Crystal	Space group	System	experiment	Theory	Remark	Result
orthorhombic MoP2	Cmc21	under biaxial strain of +0.8% in the (001) plane	-	SevenNet-0 (machine-learned potential)	-	elastic strain energy 0.911 meV atom⁻¹; average in-plane stress (σ_xx + σ_yy)/2 (tensile > 0) 1.341 GPa
K2ScH5	P4/mmm	on the lattice of K2AlH5	-	HSE	-	K_0 34 GPa
tetragonal Sn3CGe2	P-4m2	+1.5% uniaxial deformation along [001]	-	r²SCAN	-	density of states N(E) averaged over approximately E_F ± 0.4 eV 0.128 states/eV per atom; elastic strain energy 1.305 meV atom⁻¹; σ (uniaxial, tension positive) 1.180 GPa
Nb2W3	R-3m	-	-	PET-OMAD-S (machine-learned potential)	-	lowest ω_opt(Γ) (< 0 if imaginary) 146.6 cm⁻¹
triclinic C18H10Cl2O2S2	P-1	-	optical gap 2.08 eV (295 K, optical spectroscopy)	r2SCAN0	-	calculated E_g 2.84 eV
tetragonal Sc2Pd3Ag	P4mm	-	-	LAK	-	calculated E_g 0.00 eV
orthorhombic TaCrIrNi	Pmmm	-	-	PBEsol+SOC	-	magnetic moment 0.03 Bohr magnetons per atom
cubic La2AgHg	Fm-3m	-	-	PET-OMAD-S (machine-learned potential)	-	volume per atom 27.6 Å³ per atom
Nb6CoPt	Pm-3	-	-	HSE	doubtful: it includes the strain energy of another functional's geometry	ΔE_f -0.30 eV atom⁻¹
PbVF6	R-3m	-	-	GGA-PBEsol	-	magnetic moment 0.12 Bohr magnetons per atom
rhombohedral KNaBa2Br6	R3	-	-	GGA-PBEsol	-	electron band mass 0.37 m_e
rhombohedral In5N2PAs2	R3m	-	-	PET-MAD-S 1.6 (machine-learned potential)	-	c44 27.57 GPa; polycrystalline Poisson's ratio ν (Hill average) 0.319; H_V (empirical estimate) 4.795 GPa; longitudinal sound velocity v_l (polycrystalline) 4.518 km/s; shear sound speed (polycrystalline) 2.330 km/s; Debye characteristic temperature from elastic data 276.2 K
trigonal PbCdS2	P3m1	at 1 gigapascals	-	GGA-PBEsol	-	volume per atom 28.5 Å³ per atom
UGeO4	I41/amd	-	-	EV93	-	magnetic moment 0.33 Bohr magnetons per atom
tetragonal SiPd2	I4/mmm	+3.38% shear, axes [100] and [001]	-	r²SCAN	doubtful	distance from Pd to its farthest first-shell neighbor 2.980 Å
rhombohedral SrBi2S4	R-3m	keeping the CaBi2S4 lattice	-	DFT-LDA	-	Hill shear modulus 35.74 GPa; Hill Young's modulus E_H 92.26 GPa; c11 125.4 GPa; c12 42.26 GPa; c13 57.48 GPa
hexagonal NaCaLuH6	P-6	+1.6% biaxial strain in (11-20), no Poisson relaxation	-	BEEF-vdW	-	calculated E_g 3.41 eV
monoclinic Tl2CaMn2Te4	C2/m	-	-	r²SCAN	-	calculated E_g 1.45 eV
rhombohedral Sc2Rh4ZnPb	R-3m	-	-	r²SCAN	-	volume per atom 15.9 Å³ per atom
tetragonal Ca4Sb2S	I4/mmm	-	-	GGA-PBEsol	-	ΔE_f -1.28 eV atom⁻¹
rhombohedral Ba2SBr2	R-3m	keeping the Pb2SBr2 lattice	-	rev-vdW-DF2	-	K_0 50 GPa
C10H5ClF2P2OS	P-1	-	-	PBE0-1/3	-	calculated E_g 4.26 eV
tetragonal Zr2Sn	I4/mcm	-	-	DFT-LDA	doubtful: it includes the strain energy of another functional's geometry	ΔE_f -0.49 eV atom⁻¹
tetragonal ordered Ge0.125Si0.875	I-42m	-	-	GW (G0W0 from PBE)	-	calculated smallest direct gap 1.158 eV